First-principles data

ordered Bi2Te0.5Se2.5, 2D sheet
functional: DFT (PBE)
theoretical minimum direct energy gap: 1.217 eV

TlAlF4 (I4/mcm, no. 140)
functional: HSE06@PBE
theoretical minimum direct energy gap: 5.338 eV

MgS (P63mc, no. 186), under an applied pressure of 6 GPa
functional: DFT (PBE)
theoretical minimum direct energy gap: 3.771 eV

ordered SnZrS0.5Se3.5 (P3m1, no. 156)
functional: HSEsol
theoretical minimum direct energy gap: 1.435 eV

HfAuAl (F-43m, no. 216)
functional: WC
theoretical minimum direct energy gap: 0.666 eV

Pb2Si3C5 (Cm, no. 8)
functional: r2SCAN+D3(BJ)
theoretical minimum direct energy gap: 1.333 eV

InAlO3 (R-3c, no. 167)
functional: HSEsol
theoretical minimum direct energy gap: 3.654 eV

Li2AsPS6 (Cm, no. 8), biaxially strained by +3% in the (100) plane
functional: GW (G₀W₀@PBE)
theoretical minimum direct energy gap: 3.324 eV

ordered Hf0.5Zr0.5O2 (Pc, no. 7), under an applied pressure of 4 GPa
functional: DFT (PBEsol)
theoretical minimum direct energy gap: 3.988 eV

rock-salt GaN (Fm-3m), -4.5% biaxial strain in the (001) plane
functional: HSE06@PBE
theoretical minimum direct energy gap: 3.562 eV
measured: unstrained GaN (wurtzite, P63mc): band gap 3.39 eV (298 K)

CO2 (P6222), at 9 GPa
functional: HSE06@PBE
theoretical minimum direct energy gap: 8.938 eV

B3 AlSb, biaxially strained by +3% in the (111) plane
functional: GW (G₀W₀@PBE)
theoretical minimum direct energy gap: 1.549 eV
measured: unstrained AlSb (F-43m): smallest direct gap 2.3 eV